DFT results

At the HSE06 level, CrSBr (chromium sulfur bromide) [Pmmn] shows a calculated band gap of 1.70 eV. In the lab, it shows an optical gap of 1.34 eV (295 K, exciton resonance from polarised reflectance).